With PBE+D3(BJ), we obtain for ordered In0.75Ga0.25Se0.5S0.5 (No. 156) ((0001) biaxial strain, ε = -1.5%) a reciprocal of the direction-averaged inverse hole effective mass of 0.267 m_e, an E_strain of 3.602 meV per atom and a mean in-plane normal stress in the tension-positive convention of -1.432 GPa.
Calculations on Ti2Nb5 (C2/m) (-1% biaxial strain in the (001) plane) with MACE-MPA-0 (machine-learned potential) yield an E_strain of 0.976 meV per atom and a mean in-plane normal stress in the tension-positive convention of -0.879 GPa.
Calculations on ordered Sn0.5Si0.5O2 (No. 7) ((001) biaxial strain, ε = +1.5%) with GGA-PBEsol yield an E_strain of 0.267 meV per atom and a mean in-plane normal stress in the tension-positive convention of 0.421 GPa.
When NiSi2 (Fm-3m) is measured, the volume is 13.17 Å³/atom (diffraction). With PW91, we obtain for CaF2-type NiSi2 a cell volume per atom of 13.5 Å3/atom.